SevenNet-0 (machine-learned potential) predicts that CuScSi2O6 [#155] has a formation energy from the elements of -2.26 eV/atom. optB86b-vdW gives Ag2PbSTe2 [#36] (in the unit cell of Ag2GeSTe2) an electronic density of states near the Fermi level (within about 0.4 eV) of 0.453 states/eV per atom. PBEsol predicts that fluorite-type strontium chloride has a polycrystalline shear modulus in the Voigt-Reuss-Hill approximation of 15.03 GPa, a Hill-averaged Young's modulus of 39.89 GPa, a c11 of 73.03 GPa, a c12 of 21.01 GPa, a c44 of 10.20 GPa and a Poisson's ratio from the Hill-averaged bulk and shear moduli of 0.327. When SrCl2 (Fm-3m) is measured, the shear modulus is 16.1 GPa (fluorite), the C11 is 68 GPa (fluorite, single crystal, 300 K, ultrasonic), the C12 is 16.4 GPa (195 K, ultrasonic pulse echo), the C44 is 9.72 GPa (195 K, ultrasonic pulse echo) and the Poisson's ratio is 0.313 (fluorite, 300 K, Hill average of single-crystal constants, pulse ultrasonic elastic constants). r2SCAN gives CsKLiBi [#160] an average electron effective mass of 0.10 mₑ. r2SCAN predicts that TiNiSi2 [#129] has a phonon-limited basal-plane resistivity at 300 K of 21.96 μΩ cm, a phonon-limited electrical resistivity ρc at 300 K of 41.20 μΩ cm, a λep of 0.290 and an electron mean free path at 300 K of 5.548 nm. RS-DDH predicts that RbK2OCl [P4/mbm] has an optical transition energy (median) of 12.21 eV. PBEsol predicts that CaHfPt2 [#123] (in the unit cell of CaHfNi2) has an electronic density of states near the Fermi level (within about 0.2 eV) of 0.488 states/eV per atom, a Fermi-surface average of vF of 6.475 10⁵ m/s, an isotropically averaged Drude plasma energy of 6.047 eV, an unscreened plasma energy in the basal plane of 6.152 eV, an intraband plasma frequency ωp (E ∥ c) of 5.832 eV and a direction-averaged ρλ of 10.09 10⁻¹⁶ Ω m². r2SCAN+SOC predicts that BaWS4 [#88] has a formation energy from the elements of -1.24 eV/atom. GW (G0W0@HSE06) gives In3GaAlN5 [R3m] a computed band-gap energy of 1.27 eV. HSE06 gives CaSc2Ir3 [#123] an electronic density of states near the Fermi level (within about 0.2 eV) of 0.365 states/eV per atom. r2SCAN gives LiYOSe [#160] a formation energy from the elements of -2.43 eV/atom. BEEF-vdW gives ordered Rb0.5Na0.5Br [#129] an average electron effective mass of 0.40 mₑ.